First-principles data

Calculations on NaCuSe (No. 216) with hybrid DFT (HSE06) yield a calculated electronic band gap of 1.18 eV.
With r²SCAN+rVV10, we obtain for ZrTaSe4 (P2/m) a crystal density of 6.88 g/cm^3, a ΔE vs. competing phases of 38 meV/atom, an E_coh of 5.40 eV atom⁻¹ and a total density of states (TDOS) at EF of 0.35 per eV per atom.
Calculations on LiIrPtGa4 (No. 123) with DFT (r2SCAN) yield a bulk modulus B0 of 141 GPa.
With r²SCAN+rVV10, we obtain for LaCuZnAs2 (No. 8) a bulk modulus B0 of 82 GPa.
With HSEsol, we obtain for chalcopyrite cadmium silicon arsenide a calculated direct band gap of 1.54 eV, a crystal density of 5.17 g/cm^3 and a ΔE vs. competing phases of -55 meV/atom. As measured, it has a band gap of 1.55 eV and a density of 5.12 g/cm³ (chalcopyrite, X-ray density, X-ray diffraction).
Calculations on V3B2 (No. 127) with DFT (PBE) yield a crystal density of 5.86 g/cm^3, a ΔE vs. competing phases of -46 meV/atom, an E_coh of 6.46 eV atom⁻¹ and a total density of states (TDOS) at EF of 0.34 per eV per atom. In experiments on it, the density is 5.75 g/cm³ (tetragonal, theoretical density).
With r²SCAN+U, we obtain for TiV4O6 (P-31m) a largest atomic magnetic moment of 2.11 μB and a volume magnetization μ0M of 0.00 T.
Calculations on TlCu2Br3 (No. 63) with r²SCAN+rVV10 yield an elastic shear modulus of 9 GPa and a tensile modulus of 24 GPa.
With DFT (PBE), we obtain for TbNiPtGe (No. 14) (nonmagnetic calculation) an E_f of -0.83 eV atom⁻¹.
With hybrid DFT (HSE06), we obtain for CsAlSeS (No. 15) an E_f of -1.40 eV atom⁻¹.
With DFT (r2SCAN), we obtain for LaPt2Si2 (No. 129) a crystal density of 10.63 g/cm^3 and a total density of states (TDOS) at EF of 0.51 per eV per atom.
Calculations on NpPt2Si2 (I4/mmm) with DFT (r2SCAN) yield an average volume per atom of 17.9 Å^3/atom.
Calculations on InThNSe2 (No. 11) with G0W0@r²SCAN yield a minimum direct G0W0 band gap (r2SCAN starting point) of 1.41 eV and a r2SCAN-based G0W0 direct–fundamental gap difference of 0.00 eV.
With DFT (r2SCAN), we obtain for EuV2Os4Si2 (No. 139) a bulk modulus B0 of 189 GPa.
With DFT (r2SCAN), we obtain for Pa3P4 (No. 220) a crystal density of 9.52 g/cm^3, an E_coh of 6.03 eV atom⁻¹ and a total density of states (TDOS) at EF of 1.369 per eV per atom.
Calculations on Tl3InAs2 (No. 2) with hybrid DFT (HSE06) yield a calculated electronic band gap of 0.00 eV.